compound; space group; theory; heat of formation [eV per atom]; experiment
tetragonal Na5Al3F14; No. 128; r2SCANh; -3.56; formation enthalpy = -7580 kJ/mol (298 K, thermochemical tables)
ferruccite (NaBF4); No. 63; vdW-DF3-opt2; -3.05; formation enthalpy = -1845 kJ/mol (298 K, Kubaschewski's thermochemical tables)
hexagonal Na2O2; No. 189; vdW-DF3-opt2; -1.22; formation enthalpy = -510 kJ/mol (hexagonal, 298 K)
antifluorite Li2Se; -; rev-vdW-DF2; -1.30; formation enthalpy = -417 kJ/mol (CaF2 structure (C1), 298 K)